{"formula": "Ca2Nb2SnGe", "sg": "Cmcm, No. 63", "xc": "DFT-PBEsol", "ΔE_f [eV per atom]": -0.39}
{"formula": "Mo4S7Te", "sg": "P3m1", "case": "Fe substituting for Mo (site 4 of 4), 1 in 12", "xc": "rVV10", "remark": "doubtful", "substitution energy E_sub [eV]": 1.74}
{"formula": "MgZn2S3", "sg": "P31m, No. 157", "case": "neutral vacancy on the S sublattice (VS) (next to 2 Mg and 2 Zn), 36 atoms per supercell, pure elements as reference", "xc": "DFT-HSE06", "remark": "doubtful: it includes the strain energy of another functional's geometry", "defect formation enthalpy ΔH_f [eV]": 3.89}
{"formula": "monoclinic Rb2KYF6", "case": "neutral vacancy on the F sublattice (VF) (site 2 of 3), 40 atoms per supercell", "xc": "DFT-PBEsol", "total magnetic moment per cell [Bohr magnetons]": 1, "maximum site-projected spin moment [Bohr magnetons]": 0.044}
{"formula": "Hf3B2Bi", "sg": "P63/mmc, No. 194", "case": "neutral Hf interstitial (Hf_i), 36 atoms per supercell", "xc": "DFT-HSE06", "electronic density of states near the Fermi level (within about 0.4 eV) [states/eV per atom]": 0.329}
{"formula": "Ni3Zn4", "sg": "P63/m", "case": "neutral C interstitial, 28-atom cell, Ni-rich", "xc": "DFT-r2SCAN", "defect formation enthalpy ΔH_f [eV]": 2.02}
{"formula": "AmOCl", "sg": "P4/nmm, No. 129", "xc": "DFT-r2SCAN", "V/N [Å³/atom]": 18.3, "experimental value": "volume 18.08 Å³/atom (diffraction)"}
{"formula": "In2Ga2Se3Te", "sg": "P1, No. 1", "case": "Ge dopant on a Ga site (GeGa) (next to 1 Ga and 3 Se), 1 out of 8", "xc": "DFT (LDA)", "theoretical largest eigenvalue gap in the neighborhood of the Fermi level [eV]": 0.212, "theoretical gap between the highest occupied and lowest unoccupied levels [eV]": 0.000}